PET-OMat-S (machine-learned potential) run on AlC2Hf4In in P-6m2, No. 187 finished: shear modulus (Hill average) = 90.70 GPa, Young's modulus (Hill average) = 221.4 GPa, elastic constant C11 = 265.9 GPa, elastic constant C12 = 66.44 GPa, elastic constant C13 = 70.10 GPa, elastic constant C33 = 244.1 GPa
DFT-PBEsol run on GeMg2O6Sn in R3, No. 146 finished: shear modulus (Hill average) = 99.64 GPa, Young's modulus (Hill average) = 252.2 GPa, elastic constant C11 = 322.0 GPa, elastic constant C12 = 122.8 GPa, elastic constant C13 = 107.1 GPa
MACE-MPA-0 (machine-learned potential) run on Zr3NiSi4 in Pm finished: shear modulus (Hill average) = 54.66 GPa, Young's modulus (Hill average) = 143.1 GPa
PET-OMAD-S (machine-learned potential) run on WReO6 in P4/mmm finished: shear modulus (Hill average) = 126.3 GPa, Young's modulus (Hill average) = 322.5 GPa, Poisson's ratio (Hill average) = 0.276, longitudinal speed of sound in a polycrystal = 7.548 km/s, transverse speed of sound in a polycrystal = 4.197 km/s, elastic Debye temperature = 584.6 K
LAK run on zincblende SiSn finished: shear modulus (Hill average) = 43.32 GPa, Young's modulus (Hill average) = 105.0 GPa, elastic constant C11 = 103.2 GPa, elastic constant C12 = 39.39 GPa, elastic constant C44 = 53.17 GPa
rigid-ion Morse (force field) run on O10TiZr4 in R-3m, No. 166 finished: shear modulus (Hill average) = 138.6 GPa, Young's modulus (Hill average) = 357.9 GPa, elastic constant C11 = 456.2 GPa, elastic constant C12 = 174.2 GPa, elastic constant C13 = 225.2 GPa, elastic constant C33 = 407.7 GPa
DFT (LDA) run on Pb2SSe in R-3m finished: shear modulus (Hill average) = 35.64 GPa, Young's modulus (Hill average) = 89.71 GPa, elastic constant C11 = 107.4 GPa, elastic constant C12 = 31.18 GPa, elastic constant C13 = 47.63 GPa
GFN1-xTB (tight binding) run on AlGa5N6 in Cm, No. 8 finished: shear modulus (Hill average) = 52.13 GPa, Young's modulus (Hill average) = 132.8 GPa, Poisson's ratio (Hill average) = 0.273, Vickers hardness (empirical estimate) = 7.872 GPa, longitudinal speed of sound in a polycrystal = 5.810 km/s, transverse speed of sound in a polycrystal = 3.245 km/s
MACE-MPA-0 (machine-learned potential) run on O6PbSn2Sr in Amm2, No. 38 finished: shear modulus (Hill average) = 73.11 GPa, Young's modulus (Hill average) = 183.0 GPa
DFT-PBEsol run on GeSi7 in P-4m2, No. 115 finished: shear modulus (Hill average) = 59.96 GPa, Young's modulus (Hill average) = 147.4 GPa, elastic constant C11 = 178.3 GPa, elastic constant C12 = 33.99 GPa, elastic constant C13 = 60.24 GPa
MEAM (force field) run on CoCu in Pm-3m finished: shear modulus (Hill average) = 42.04 GPa, Young's modulus (Hill average) = 115.7 GPa, energy relative to the Cm structure = 163.5 meV/atom, Poisson's ratio (Hill average) = 0.376
DFT-PBEsol run on niobium phosphide (NbP) in I41md, No. 109 finished: shear modulus (Hill average) = 109.8 GPa, Young's modulus (Hill average) = 279.1 GPa, elastic constant C11 = 345.3 GPa, elastic constant C12 = 175.0 GPa, elastic constant C13 = 127.5 GPa, elastic constant C33 = 293.7 GPa; vs measured: C11 350 GPa (tetragonal non-centrosymmetric, single crystal, 77 K, ultrasound pulse-echo), C33 280 GPa (tetragonal, 1.8 K, ultrasound pulse-echo with density)
DFT-PBEsol run on rocksalt magnesium selenide in Fm-3m, No. 225 finished: shear modulus (Hill average) = 44.53 GPa, Young's modulus (Hill average) = 108.9 GPa, elastic constant C11 = 127.8 GPa, elastic constant C12 = 34.31 GPa, elastic constant C44 = 43.11 GPa
PET-OMat-S+D3(BJ) (machine-learned potential) run on As2Cl12Cs4Mn in R-3m, No. 166 finished: shear modulus (Hill average) = 10.13 GPa, Young's modulus (Hill average) = 25.27 GPa, elastic constant C11 = 30.49 GPa, elastic constant C12 = 9.82 GPa, elastic constant C13 = 8.97 GPa, elastic constant C33 = 33.32 GPa
PET-OMat-S+D3(BJ) (machine-learned potential) run on Mg2AsBr in R3m finished: shear modulus (Hill average) = 9.99 GPa, Young's modulus (Hill average) = 26.89 GPa, elastic constant C11 = 61.84 GPa, elastic constant C12 = 38.33 GPa, elastic constant C13 = 13.47 GPa, elastic constant C33 = 32.97 GPa
DFT (LDA) run on AlGa2N3 in P3m1 finished: shear modulus (Hill average) = 114.9 GPa, Young's modulus (Hill average) = 290.5 GPa, elastic constant C11 = 396.1 GPa, elastic constant C12 = 127.7 GPa, elastic constant C13 = 92.85 GPa
SevenNet-l3i5 (machine-learned potential) run on Hg4Se3Te in P3m1, No. 156, on the lattice of Cd4Se3Te finished: shear modulus (Hill average) = 9.05 GPa, Young's modulus (Hill average) = 25.43 GPa, elastic constant C11 = 56.76 GPa, elastic constant C12 = 41.86 GPa, elastic constant C13 = 33.57 GPa, elastic constant C33 = 66.37 GPa
DFT-r2SCAN run on titanium dioxide (TiO2) in Fd-3m, No. 227 finished: shear modulus (Hill average) = 18.40 GPa, Young's modulus (Hill average) = 51.96 GPa; vs measured: TiO2 (phase not stated): shear modulus 112 GPa (298 K, isotropic average from single-crystal elastic constants); TiO2 (tetragonal): Young's modulus 283 GPa
PET-OMat-S (machine-learned potential) run on CoPb5Y in P4/mmm, No. 123 finished: shear modulus (Hill average) = 7.79 GPa, Young's modulus (Hill average) = 22.21 GPa, elastic constant C11 = 60.23 GPa, elastic constant C12 = 54.44 GPa, elastic constant C13 = 37.32 GPa, elastic constant C33 = 67.95 GPa
MACE-MPA-0 (machine-learned potential) run on Ge4Ni2PdRu in Pm, No. 6 finished: shear modulus (Hill average) = 48.47 GPa, Young's modulus (Hill average) = 129.1 GPa, Poisson's ratio (Hill average) = 0.331, longitudinal speed of sound in a polycrystal = 4.728 km/s, transverse speed of sound in a polycrystal = 2.375 km/s, elastic Debye temperature = 322.5 K
PET-OMat-S (machine-learned potential) run on Co8IrTa2Zr in Cm, No. 8 finished: shear modulus (Hill average) = 112.8 GPa, Young's modulus (Hill average) = 287.2 GPa
PET-OMat-S+D3(BJ) (machine-learned potential) run on CCu4S6Si in C2, No. 5 finished: shear modulus (Hill average) = 20.25 GPa, Young's modulus (Hill average) = 54.75 GPa, Poisson's ratio (Hill average) = 0.352, longitudinal speed of sound in a polycrystal = 4.765 km/s, transverse speed of sound in a polycrystal = 2.280 km/s, elastic Debye temperature = 295.2 K
SevenNet-l3i5 (machine-learned potential) run on CHfTa in P3m1, No. 156, on the lattice of TiTaC finished: shear modulus (Hill average) = 83.91 GPa, Young's modulus (Hill average) = 227.4 GPa, elastic constant C11 = 399.7 GPa, elastic constant C12 = 196.1 GPa, elastic constant C13 = 196.9 GPa, elastic constant C33 = 378.2 GPa
PET-OMat-S (machine-learned potential) run on CoCu6Ni2Pt3 in Pmm2, No. 25 finished: shear modulus (Hill average) = 66.49 GPa, Young's modulus (Hill average) = 176.8 GPa
MACE-MPA-0 (machine-learned potential) run on Tl4VSnF12 in P-3m1 finished: shear modulus (Hill average) = 7.94 GPa, Young's modulus (Hill average) = 21.51 GPa, elastic constant C11 = 39.80 GPa, elastic constant C12 = 24.84 GPa, elastic constant C13 = 15.94 GPa, elastic constant C33 = 32.66 GPa
DFT-PBEsol run on AlIn3N4 in P3m1, No. 156 finished: shear modulus (Hill average) = 61.24 GPa, Young's modulus (Hill average) = 161.4 GPa, elastic constant C11 = 229.3 GPa, elastic constant C12 = 107.0 GPa, elastic constant C13 = 95.74 GPa
WC run on Si3Sn in P-4m2, No. 115 finished: shear modulus (Hill average) = 46.39 GPa, Young's modulus (Hill average) = 115.2 GPa, elastic constant C11 = 145.3 GPa, elastic constant C12 = 27.28 GPa, elastic constant C13 = 51.04 GPa, elastic constant C33 = 120.4 GPa
PET-OMAD-S (machine-learned potential) run on GeMg2N4Si in Pc, No. 7 finished: shear modulus (Hill average) = 92.26 GPa, Young's modulus (Hill average) = 232.6 GPa
MACE-MPA-0 (machine-learned potential) run on AlInSb6Sc2Y2 in P2/m, No. 10 finished: shear modulus (Hill average) = 26.86 GPa, Young's modulus (Hill average) = 69.28 GPa, Poisson's ratio (Hill average) = 0.290, longitudinal speed of sound in a polycrystal = 3.978 km/s, transverse speed of sound in a polycrystal = 2.165 km/s, elastic Debye temperature = 238.1 K
PET-MAD-S 1.6 (machine-learned potential) run on Ag3Cu3Sn2 in Pmm2, No. 25 finished: shear modulus (Hill average) = 27.37 GPa, Young's modulus (Hill average) = 74.97 GPa
DFT-PBEsol run on CaIrO3-type sodium magnesium fluoride, started as Cmcm finished: shear modulus (Hill average) = 33.31 GPa, Young's modulus (Hill average) = 85.29 GPa, energy relative to the Pnma structure = 28.61 meV/atom, Poisson's ratio (Hill average) = 0.280, longitudinal speed of sound in a polycrystal = 5.917 km/s; vs measured: NaMgF3 (orthorhombic perovskite): shear modulus 46.7 GPa (298 K, isotropic average)
DFT-PBEsol run on GeO3Ti in Pm-3m, No. 221 finished: shear modulus (Hill average) = 88.37 GPa, Young's modulus (Hill average) = 230.8 GPa, elastic constant C11 = 347.7 GPa, elastic constant C12 = 123.4 GPa, elastic constant C44 = 75.30 GPa